GaBrI₂ (space group #12) (at 1.5 GPa) was studied in rVV10 (remark: without LO-TO splitting), where its ω_max(Γ) equals 267 1/cm. Ag₂In₂Zr₂Te₃Se₃ (space group #6) was studied in HSE12, where its calculated band gap equals 0.8 eV. Within r²SCAN, NbMoAs₂ (space group #44) is found to have a heat of formation of -0.5 eV/atom. In the lab, unstrained AgAlO2 (3-layer polytype, R-3m) shows a band gap of 3.2 eV (powder, diffuse reflectance). delafossite AgAlO₂ (space group #166) (+2.4% (10-10) biaxial strain, out-of-plane dimension fixed) was studied in HSE, where its calculated band gap equals 2.5 eV. Within MS-PBEl, Zr₂Cu₃ (space group #129) (remark: doubtful: it includes the strain energy of another functional's geometry) is found to have a heat of formation of -0.2 eV/atom. Within SG4, CsRbLi2S2 (space group P4mm) is found to have an electron effective mass m* of 0.32 m0. Rh (space group #194) (ε_biax = +1% in the (0001) plane) was studied in PBEsol+DMFT, where its maximum long-time d-shell magnetic moment in the paramagnetic phase equals 0.158 Bohr magnetons, its largest instantaneous d-shell moment m_inst equals 1.332 Bohr magnetons and its ratio of the quasiparticle effective mass to the band mass equals 1.241. BeAg₂GeSe₄ (space group #82) was studied in HSE, where its heat of formation equals -0.4 eV/atom. Within r²SCAN-L, Zr₂Si₂TeSe (space group #99) is found to have a volume of 21 Å³ per atom. Within MACE-MPA-0 (machine-learned potential), Hg2Cd3 (space group C2/m) (remark: doubtful: it relaxed to a cell whose proportions differ from the given one's by over 8%) is found to have a bulk elastic modulus of 31 GPa. Within r²SCAN+SOC, Ir₂In₂B (space group #71) (remark: doubtful: it includes the strain energy of another functional's geometry) is found to have a heat of formation of -0.3 eV/atom. Within r²SCAN, AuAg (space group #166) is found to have an electrical resistivity at 300 K of 3 micro-ohm cm. CuAl₅ (space group #164) was studied in r²SCAN, where its mean density of states in a window of roughly ±0.2 eV centred on E_F equals 0.388 states/eV per atom, its orientationally averaged unscreened plasma frequency equals 9.065 eV, its basal-plane Drude plasma energy ħω_p equals 9.654 eV, its Drude plasma energy ħω_p along the c axis equals 7.751 eV, its ρ × λ (directional average) equals 6.993 10⁻¹⁶ Ω m² and its in-plane ρλ product equals 6.289 10⁻¹⁶ Ω m². CsTaO3 (space group R-3) was studied in GGA-PBEsol, where its heat of formation equals -2.7 eV/atom. Within OFR2, Lu4NO3 (space group Pm-3m) is found to have a mean density of states in a window of roughly ±0.2 eV centred on E_F of 0.279 states/eV per atom. Within r²SCAN, V₃Au₅ (space group #38) is found to have a volume of 17 Å³ per atom. InGaB₃As₅ (space group #8) was studied in DFT-LDA (remark: doubtful: it includes the strain energy of another functional's geometry), where its heat of formation equals 0.1 eV/atom. Within PBEsol+D3, Rb₆Au₄BrCl (space group #139) is found to have a volume of 29 Å³ per atom. Within r²SCAN+rVV10, MgZrCo (space group #63) is found to have a heat of formation of -0.1 eV/atom. VSnO4 (space group Cmmm) was studied in PBE0, where its magnetic moment equals 0.2 μ_B/atom. Within DFT-LDA, BaCoSiO₆ (space group #149) (constrained to the BaIrSiO₆ lattice) is found to have a magnetic moment of 0.3 μ_B/atom. Within GGA-PBEsol, Fe₂Al₃ (space group #164) (remark: not the ground state) is found to have a bulk elastic modulus of 120 GPa. Within r²SCAN, InGa2As3 (space group P63mc) is found to have a heat of formation of -0.4 eV/atom. Rb₂NaAlF₆ (space group #225) (constrained to the K₂NaAlF₆ lattice) was studied in r²SCAN (remark: doubtful), where its hole effective mass (harmonic mean over directions) equals 4.032 m0.